DFT results

kesterite-type copper zinc tin sulphide
functional: DFT-PBEsol
mean atomic volume: 19 Å3/atom
experiment: volume = 20.02 Å³/atom (293 K, diffraction)

Si2SnGe in Cc, -2% uniaxial strain along [001]
functional: GFN1-xTB (tight binding)
remark: without LO-TO splitting
maximum zone-center phonon frequency (no LO-TO splitting): 487 cm-1

ordered Ba₀.₅Sr₀.₅ in Pm3̄m
functional: PET-OMAD-S (machine-learned potential)
remark: without LO-TO splitting
maximum zone-center phonon frequency (no LO-TO splitting): 90 cm-1

BGaInSb₃ in Cc
functional: PET-MAD-S 1.6 (machine-learned potential)
Debye temperature from elastic wave velocities: 276.9 K

InCdGaF₆ (indium cadmium gallium fluoride) in P312, biaxial ε∥ = +1.2%, (0001) plane
functional: DFT-PBEsol
remark: without LO-TO splitting
maximum zone-center phonon frequency (no LO-TO splitting): 479 cm-1

Ge₂PbSi in C2/m
functional: PET-OMAD-S (machine-learned potential)
mean atomic volume: 26 Å3/atom

WFe₃Si₂ (tungsten iron silicide) in P4/mmm, uniaxial strain ε = +1.5% along [100]
functional: HSE12
calculated energy band gap: 0.0 eV

CuAgCl₂ (copper silver chloride) in P4̄m2
functional: DFT (LDA)
mean atomic volume: 21 Å3/atom